First-principles data

We ran DFT (PBEsol) on rhombohedral Hg4MgSe3Te2 (space group R3m) and found that its volume is 30.6 Å³/atom. When rhombohedral Ca3Sr3GeS8 (space group R-3m) is calculated with DD-r2SCANH+SOC, the calculated smallest direct gap is 2.117 eV. We ran GFN1-xTB (tight binding) on orthorhombic GeGa2O4 (space group Ama2) and found that its volume is 15.6 Å³/atom. When trigonal Mo3TiSe2Te6 (space group P3m1) is calculated with rVV10, the calculated band gap is 0.00 eV. When hexagonal InPdO2 (space group P6_3/mmc) is calculated with optPBE-vdW, the lowest optical phonon at the zone centre (negative if imaginary) is 40.01 cm⁻¹. When orthorhombic TaGa2SbO8 (space group Cmmm) is calculated with DFT (PBEsol), the transverse speed of sound in a polycrystal is 3.722 km/s and the elastic Debye temperature is 557.8 K. We ran r2SCAN+rVV10 on rhombohedral In2As2STe5 (space group R3m) (at the lattice parameters of Bi2As2STe5) (remark: without LO-TO splitting) and found that its highest zone-center phonon is 228 cm-1. When rhombohedral BAl4PSb4 (space group R3m) is calculated with DFT (PBEsol) (remark: without LO-TO splitting), the highest zone-center phonon is 542 cm-1. We ran DFT (LDA) on Cs3RbAu2P2 (space group Pm) and found that its hole mass (harmonic mean over directions) is 0.881 m_e. When tetragonal NiPd4 (space group I4/mmm) (-1% axial strain in the [110] direction) is calculated with MEAM (force field), the energy relative to the unstrained cell is 0.412 meV/atom and the uniaxial stress, positive in tension is -0.922 GPa. We ran AK13 on orthorhombic GaAlSrPo4 (space group I222) and found that its calculated band gap is 0.94 eV. We ran DFT (r2SCAN) on rhombohedral GaTi2N (space group R-3m) (remark: without LO-TO splitting) and found that its highest zone-center phonon is 597 cm-1. We ran DFT (LDA) on monoclinic Li3HF2 (space group C2/c) and found that its hole mass (harmonic mean over directions) is 2.247 m_e, its shear modulus (Hill average) is 53.60 GPa, its Young's modulus (Hill average) is 127.2 GPa, its highest zone-centre vibration of the computed cell is 1014 cm⁻¹, its energy of mixing from LiF and LiH in the Fm-3m structure is 19.80 meV/atom and its Poisson's ratio (Hill average) is 0.186. When tetragonal MgBaSbF (space group P4/nmm) is calculated with DFT (PBEsol), the calculated smallest direct gap is 1.144 eV. When tetragonal GaCu3Mg4 (space group P4/mmm) is calculated with DFT (PBEsol), the bulk modulus is 69 GPa. We ran DFT (r2SCAN) on tetragonal scheelite BiVO4 (space group I41/a) (+1% biaxial strain in the (001) plane) and found that its volume is 12.8 Å³/atom. In experiments on unstrained BiVO4 (Pbcn), the volume is 13.51 Å³/atom (diffraction). We ran MACE-MPA-0 (machine-learned potential) on trigonal BiSrPO6 (space group P312) and found that its bulk modulus is 94 GPa. We ran vdW-DF2 on tetragonal ZnSr3 (space group P4/mmm) and found that its volume is 39.6 Å³/atom. We ran DFT (PBEsol) on Rb2PdO2 (space group Cmc21) (on the lattice of K2PdO2) (remark: without LO-TO splitting) and found that its highest zone-center phonon is 557 cm-1. We ran hybrid DFT (HSE06) on trigonal AlZnAu2Li (space group P3m1) and found that its density of states within about 0.2 eV of the Fermi level is 0.264 states/eV per atom. When rhombohedral Co2LiIO6 (space group R3) is calculated with RPA@r2SCAN, the formation energy is -0.92 eV/atom. When orthorhombic Bi2Sn2Mg (space group Cmc2_1) is calculated with DFT (r2SCAN), the formation energy is 0.03 eV/atom. When trigonal AlGaN2 (space group P3m1) is calculated with DFT (PBEsol), the electron effective mass is 0.23 m_e. When triclinic GaAl3O4 (space group P1) (-2.4% axial strain in the [001] direction) is calculated with hybrid DFT (HSE06), the calculated band gap is 3.45 eV. When monoclinic GaScInB2N5 (space group Cm) is calculated with DFT (r2SCAN) (remark: doubtful), the hole mass (harmonic mean over directions) is 0.677 m_e. We ran DFT (PBEsol) on tetragonal CdZnMg2Te4 (space group I-4) and found that its bulk modulus is 40 GPa. We ran DFT (PBEsol) on tetragonal CdCa4Ba (space group P4/mmm) (remark: without LO-TO splitting) and found that its highest zone-center phonon is 172 cm-1. When cubic Cu2IrPt (space group Fm-3m) is calculated with MACE-MPA-0 (machine-learned potential) (remark: without LO-TO splitting), the highest zone-center phonon is 201 cm-1. We ran PET-OMAD-S (machine-learned potential) on Hf2ScN (space group P63/mmc) and found that its volume is 17.1 Å³/atom. When monoclinic Ag2K6IBr3 (space group C2) is calculated with hybrid DFT (HSE06), the volume is 41.1 Å³/atom. When trigonal HfTiZr4N6 (space group P3m1) is calculated with hybrid DFT (HSE06) (remark: doubtful: it includes the strain energy of another functional's geometry), the formation energy is -1.81 eV/atom. When orthorhombic Al3Ti (space group Fmmm) is calculated with DFT (r2SCAN), the volume is 15.6 Å³/atom.